DFT results

| formula | space group | system | method | remark | result | measured |
|---|---|---|---|---|---|---|
| polar Pca2₁ Hf₀.₅Zr₀.₅O₂ containing Zn on 3.12% of cation sites together with compensating O-site vacancies on 1.56% of O sites | - | (001) growth plane, +2% biaxial strain, disorder represented by a single quasi-random Zr₁₆Hf₁₅ZnO₆₃ supercell | r2SCAN+rVV10 | not checked against measurements | lattice constant a 5.348 Å; lattice constant b 5.139 Å; lattice constant c 5.019 Å | - |
| Gd-doped rocksalt Al₀.₆₇Sc₀.₃₃N with 8.33% of the cation sites substituted | - | zero stress, one Al₂₈Sc₁₆Gd₄N₄₈ special quasirandom structure (SQS) | DFT-PBEsol | not checked against measurements | lattice constant a 4.309 Å | - |
| anatase TiO2 with 1 Ga for Ti and 1 Cl for O in 8 formula units | - | lowest arrangement found, stress-free, space group P1, the ideal anatase cell's axes a ≤ b | r2SCAN+rVV10 | not checked against measurements | lattice constant a 3.689 Å; lattice constant b 4.268 Å; lattice constant c 9.328 Å; volume per formula unit 36.71 Å³; largest deviation of a cell angle from 90° 0.2 degrees | - |
| In-doped wurtzite GaN with In on 41.7% of cation sites | - | zero stress, one Ga₂₈In₂₀N₄₈ special quasirandom structure (SQS) | DFT-r2SCAN | not checked against measurements | lattice constant a 3.334 Å; lattice constant c 5.408 Å | - |
| SrAu₅ | P6/mmm | - | DFT-r2SCAN | - | lattice constant a 5.666 Å; lattice constant c 4.603 Å | a = 5.627, c = 4.616 Å (diffraction) |
| wurtzite GaN with In on 8.33% of the cation sites | - | (0001) film at +1% biaxial strain, one quasi-random Ga44In4N48 cell | DFT (LDA) | not checked against measurements | lattice constant a 3.214 Å; lattice constant c 5.156 Å | - |
| In,Ta-codoped polar orthorhombic ZrO₂ (Pca2₁) with 3.12% In and 3.12% Ta on the cation sites | - | zero stress, one Zr₃₀InTaO₆₄ special quasirandom structure (SQS) | DFT-PBEsol | not checked against measurements | lattice constant a 5.257 Å; lattice constant b 5.048 Å; lattice constant c 5.070 Å | - |
| Y-doped rocksalt Al₀.₇₅Sc₀.₂₅N with 12.5% of the cation sites substituted | - | zero stress, one Al₃₀Sc₁₂Y₆N₄₈ special quasirandom structure (SQS) | DFT-PBEsol | not checked against measurements | lattice constant a 4.302 Å | - |
| HfO₂ (Pca2₁) doped with Si at 6.25% of the cation sublattice | - | (111) growth plane, +1% biaxial strain, disorder represented by a single quasi-random Hf₃₀Si₂O₆₄ supercell | DFT (LDA) | not checked against measurements | lattice constant a 5.239 Å; lattice constant b 4.956 Å; lattice constant c 4.974 Å | - |
| polar Pca2₁ Hf₀.₅Zr₀.₅O₂ containing Zn on 9.38% of cation sites together with compensating O-site vacancies on 4.69% of O sites | - | zero stress, one Zr₁₅Hf₁₄Zn₃O₆₁ special quasirandom structure (SQS) | DFT (LDA) | not checked against measurements | lattice constant a 5.152 Å; lattice constant b 4.998 Å; lattice constant c 5.025 Å | - |
| polar Pca2₁ Hf₀.₅Zr₀.₅O₂ containing Ba on 3.12% of cation sites together with compensating O-site vacancies on 1.56% of O sites | - | (001) growth plane, -2% biaxial strain, disorder represented by a single quasi-random Zr₁₆Hf₁₅BaO₆₃ supercell | DFT-r2SCAN | not checked against measurements | lattice constant a 5.183 Å; lattice constant b 4.953 Å; lattice constant c 5.173 Å | - |
| L12 ScIr₃ | - | - | DFT-r2SCAN | - | lattice constant a 3.919 Å | - |
| Hf₂PdSb₃ | P-4m2 | - | DFT-r2SCAN | - | lattice constant a 3.937 Å; lattice constant c 8.561 Å | - |
| HfO₂:(Nb,N) in the polar Pca2₁ phase, 3.12% cation-site Nb and 1.56% anion-site N | - | zero stress, one Hf₃₁NbO₆₃N special quasirandom structure (SQS) | r2SCAN+rVV10 | not checked against measurements | lattice constant a 5.231 Å; lattice constant b 5.013 Å; lattice constant c 5.043 Å | - |
| B2 YMg | Pm-3m | - | RPBE | - | lattice constant a 3.847 Å | a = 3.79 Å (CsCl type, 298 K) |
| Gd-doped wurtzite GaN with Gd on 16.7% of cation sites | - | (0001) growth plane, +3% biaxial strain, disorder represented by a single quasi-random Ga₄₀Gd₈N₄₈ supercell | r2SCAN+rVV10 | not checked against measurements | lattice constant a 3.389 Å; lattice constant c 5.147 Å | - |
| wurtzite AlN with Y on 41.7% of the cation sites | - | stress-free, one quasi-random Al28Y20N48 cell | DFT (LDA) | not checked against measurements | lattice constant a 3.391 Å; lattice constant c 5.136 Å | - |
| GaN with 16.7% cation-site B doping in the layered-hexagonal (h-BN-type) phase, layers held planar | - | +1% biaxial strain relative to the wurtzite phase's (0001) plane, one Ga₄₀B₈N₄₈ SQS cell | DFT-r2SCAN | not checked against measurements | lattice constant a 3.107 Å; lattice constant c 5.303 Å | - |
| lanthanum-doped zinc blende Al₀.₈₃Sc₀.₁₇N, 16.7 at.% on the cation sublattice | - | zero stress, one Al₃₂Sc₈La₈N₄₈ special quasirandom structure (SQS) | DFT-r2SCAN | not checked against measurements | lattice constant a 4.645 Å | - |
| B1 ZrC | - | - | DFT-PBEsol | - | lattice constant a 4.669 Å | a = 4.698 Å (face-centred cubic) |
| anatase-type TiO₂ doped with 1 Ti-site Y and 1 O-site Cl per 8 formula units | - | most stable arrangement identified, P1 cell fully relaxed at 0 GPa, ideal anatase axis convention with a ≤ b | DFT (LDA) | not checked against measurements; functionals give different space groups | lattice constant a 3.783 Å; lattice constant b 3.822 Å; lattice constant c 9.901 Å; volume per formula unit 35.74 Å³; largest deviation of a cell angle from 90° 3.0 degrees | - |
| layered hexagonal phase of AlN containing magnesium at 12.5% and silicon at 12.5% of the cation sites, constrained to stay flat | - | zero stress, one Al₃₆Mg₆Si₆N₄₈ special quasirandom structure (SQS) | DFT (LDA) | not checked against measurements | lattice constant a 3.288 Å; lattice constant c 4.103 Å | - |
| cubic rocksalt (B1) GaN with zinc and zirconium substituting 25% and 25% of the cations, respectively | - | zero stress, one Ga₂₄Zn₁₂Zr₁₂N₄₈ special quasirandom structure (SQS) | DFT-r2SCAN | not checked against measurements | lattice constant a 4.385 Å | - |
| lanthanum-doped zinc blende Al₀.₆₇Sc₀.₃₃N, 12.5 at.% on the cation sublattice | - | zero stress, one Al₂₆Sc₁₆La₆N₄₈ special quasirandom structure (SQS) | DFT (LDA) | not checked against measurements | lattice constant a 4.627 Å | - |